{"compound": "GaAl2PAs2", "space_group": "P3m1", "system": "-1% uniaxial strain along [0001]", "method": "GW (G₀W₀@LDA)", "calculated minimum vertical band gap [eV]": 2.000}
{"compound": "Mg5Cd2O7", "space_group": "C2/m", "system": "-3% biaxial strain in the (001) plane", "method": "hybrid DFT (HSE06)", "calculated minimum vertical band gap [eV]": 4.312}
{"compound": "hexagonal trilithium antimonide", "system": "at 4.5 GPa", "observed": "Li3Sb (Fm-3m): smallest direct gap = 3.1 eV (film, optical)", "method": "GW (G₀W₀@PBE)", "calculated minimum vertical band gap [eV]": 2.588}
{"compound": "GeSi5", "space_group": "Pmma", "system": "-2.4% uniaxial strain along [010]", "method": "LDA (VWN)", "calculated minimum vertical band gap [eV]": 0.308}
{"compound": "ordered Mg0.5Zn0.5O", "space_group": "P3m1", "observed": "Mg0.5Zn0.5O (alloy, P63mc): band gap = 4.5 eV (film)", "method": "DFT (PBEsol)", "calculated minimum vertical band gap [eV]": 1.541}
{"compound": "ordered PbHf0.5Zr0.5O3", "space_group": "Pmm2", "system": "on the lattice of Pb2HfTiO6", "method": "DFT (PBE)", "calculated minimum vertical band gap [eV]": 2.709}
{"compound": "B4N3P", "space_group": "Pmm2", "method": "DFT (r2SCAN)", "calculated minimum vertical band gap [eV]": 1.423}
{"compound": "ZrS2", "system": "sheet, +1% biaxial strain in its plane", "method": "DFT (PBE)", "calculated minimum vertical band gap [eV]": 1.706}
{"compound": "K2NaGaAs2", "space_group": "Ibam", "system": "-2% biaxial strain in the (001) plane", "method": "SCAN", "calculated minimum vertical band gap [eV]": 1.431}
{"compound": "Si3C5", "space_group": "P-43m", "system": "-2.25% biaxial strain in the (001) plane", "method": "HSE06@PBE", "calculated minimum vertical band gap [eV]": 2.079}
{"compound": "Zn3SeTe2", "space_group": "Imm2", "method": "HSE03", "calculated minimum vertical band gap [eV]": 1.690}
{"compound": "K4HI3", "space_group": "P4/mmm", "system": "on the lattice of K4HBr3", "method": "DFT (r2SCAN)", "calculated minimum vertical band gap [eV]": 4.257}
{"compound": "gallium(II) selenide", "system": "two-dimensional structure, +0.5% uniaxial strain along a shortest lattice vector", "method": "DFT (r2SCAN)", "calculated minimum vertical band gap [eV]": 2.534}
{"compound": "ordered Hf0.5Zr0.5O2", "space_group": "P-4m2", "system": "+2.4% biaxial strain in the (001) plane", "method": "LAK", "calculated minimum vertical band gap [eV]": 4.548}
{"compound": "NaAlTe2", "space_group": "I4/mcm", "system": "+4.5% uniaxial strain along [100]", "method": "HSEsol", "calculated minimum vertical band gap [eV]": 2.013}
{"compound": "ordered In0.5Ga0.25Al0.25N", "space_group": "Pm", "system": "-2% uniaxial strain along [001]", "method": "HSE06@PBE", "calculated minimum vertical band gap [eV]": 1.669}